{"formula": "YPtBi", "sg": "F-43m", "experiment": "Debye temperature = 222 K (single crystal, calorimetric, relaxation calorimetry)", "xc": "r²SCAN+rVV10", "remark": "metallic, and in good metals electrons carry most of the heat", "B/G": 2.11, "compressional wave velocity [km/s]": 3.87, "transverse wave speed c_T [km/s]": 2.09, "average elastic wave velocity v_m [km/s]": 2.33, "θ_D [K]": 238, "κ_L,min [W/m·K]": 0.53}
{"formula": "Y2Mn2Ga2C", "sg": "C2/m", "xc": "r²SCAN", "second-order elastic constant C46 [GPa]": 1.3}
{"formula": "Cs2TiI4F2", "sg": "C2/m", "xc": "r²SCAN+rVV10", "hole mass m_h at 15 degrees from [101] [m0]": 1.1, "hole mass m_h at 23 degrees from [10−1] [m0]": 2.2, "m_h* (∥ b) [m0]": 2.6}
{"formula": "strontium hexafluorozirconate", "sg": "#67", "xc": "r²SCAN", "n-type DOS effective mass [m0]": 10, "effective density of states in the conduction band at 300 K [per cm³]": 8.4e+20, "CB1–CB2 separation [eV]": 0.05, "effective mass (holes) [m0]": 3.9, "valence-band density-of-states effective mass [m0]": 4.5, "hole effective density of states (Nv) at 300 K [per cm³]": 2.4e+20}
{"formula": "Hf3RuIr2", "sg": "Cmmm", "xc": "r²SCAN", "cohesive energy including spin-orbit coupling [eV/atom]": 7.07}
{"formula": "Cs2LiCeCl6", "sg": "#225", "xc": "r²SCAN+U", "Ce atomic magnetic moment μ(Ce) [μB]": 0.99}
{"formula": "Rb2CaPuO6", "sg": "Fm-3m", "xc": "r²SCAN", "principal EFG component V_zz at the Rb site [×10²¹ V/m²]": 0.00, "principal EFG component V_zz at the Ca site [×10²¹ V/m²]": 0.00, "principal EFG component V_zz at the Pu site [×10²¹ V/m²]": 0.00, "principal EFG component V_zz at the O site [×10²¹ V/m²]": 5.28, "EFG asymmetry (O)": 0.00, "O quadrupolar coupling constant C_Q (absolute value) [MHz]": 3.27}
{"formula": "ordered Mg0.5Zn0.5Se", "sg": "#156", "xc": "r²SCAN+rVV10", "modulus of elasticity in shear [GPa]": 21.0, "E [GPa]": 56.2, "Poisson's coefficient ν": 0.34, "mass density [g/cm³]": 4.24, "bulk modulus under hydrostatic loading [GPa]": 57.8, "A^U": 0.25}